HSE06+D3(BJ) predicts that TiNbSe4 (space group P2/m) has a calculated band-gap energy of 0.0 eV.
hybrid DFT (HSE06) predicts that monoclinic Ba2BiNbO6 (space group C2/m, no. 12) has a calculated band-gap energy of 3.1 eV. As measured, Ba2BiNbO6 (double perovskite, R-3) has a band gap of 2.8 eV (film, 300 K, UV-vis-NIR absorption).
HSE12s predicts that tetragonal AlBAs2 (space group P-4m2, no. 115) has a calculated band-gap energy of 1.3 eV.
GW (G0W0 from PBE) gives tetragonal Sr4SnTe5 (space group I4/mmm, no. 139) (uniaxial ε_[001] = +1.5%, ε⊥ = 0) a calculated band-gap energy of 1.2 eV.
hybrid DFT (HSE06) predicts that monoclinic Y3Zn2Ga (space group C2/m, no. 12) has a calculated band-gap energy of 0.0 eV.
HISS+SOC gives monoclinic Ca2ZnC3N6 (space group C2/m, no. 12) (at 16 GPa) a calculated band-gap energy of 5.7 eV.
hybrid DFT (HSE06) gives rhombohedral ScNaS2 (space group R-3m, no. 166) a calculated band-gap energy of 2.7 eV.
ωB97X predicts that HgZnSSe (space group P3m1) has a calculated band-gap energy of 5.0 eV.
DFT (LDA) gives rhombohedral SrBi2ZrO6 (space group R3, no. 146) (at 4 GPa) a calculated band-gap energy of 3.0 eV.
mBEEF predicts that tetragonal MgLaAgSi2 (space group I-4m2, no. 119) has a calculated band-gap energy of 0.0 eV.
hybrid DFT (HSE06) predicts that monoclinic Pb2TiF8 (space group C2/m, no. 12) (lattice parameters set to Sn2TiF8 values) has a calculated band-gap energy of 4.3 eV.
TM predicts that trigonal TiSi2C3 (space group P3m1, no. 156) has a calculated band-gap energy of 1.2 eV.
DFT (LDA) predicts that hexagonal ordered Si0.5Sn0.5 (space group P-6m2, no. 187) (+1.6% biaxial strain parallel to (0001), zero out-of-plane strain) has a calculated band-gap energy of 0.0 eV.
PBEsol+SOC predicts that trigonal In2NAs (space group P3m1, no. 156) has a calculated band-gap energy of 0.0 eV.
DFT (r2SCAN) gives tetragonal Cd2GeSe4 (space group I-42m, no. 121) ((001)-plane biaxial strain: +0.8%) a calculated band-gap energy of 1.8 eV.
LDA (VWN) predicts that rhombohedral SrPdH6 (space group R-3m, no. 166) has a calculated band-gap energy of 1.7 eV.
MGGAC gives rhombohedral MgInGaO4 (space group R3m, no. 160) ((0001)-plane biaxial strain: -1%) a calculated band-gap energy of 3.1 eV.
DD-PBE0 gives α-HfNBr a calculated band-gap energy of 3.6 eV.
HISS predicts that orthorhombic TaMo3Au2 (space group Amm2, no. 38) has a calculated band-gap energy of 0.0 eV.
LAK predicts that tetragonal Sr2TiPtO6 (space group I4/m, no. 87) has a calculated band-gap energy of 1.5 eV.
HSEsol+SOC predicts that cubic Rh4Sn3Pb5 (space group P-43m, no. 215) has a calculated band-gap energy of 0.0 eV.
optPBE-vdW predicts that Cs2AgTaSe4 (space group Fddd) (+2% uniaxial strain along [010], other dimensions held) has a calculated band-gap energy of 2.1 eV.
hybrid DFT (HSE06) gives tetragonal ordered Cs0.5Rb0.5In0.5Ga0.5O2 (space group I-4, no. 82) a calculated band-gap energy of 3.9 eV.
hybrid DFT (HSE06) gives monoclinic Al3PAsSb (space group Cm, no. 8) a calculated band-gap energy of 1.5 eV.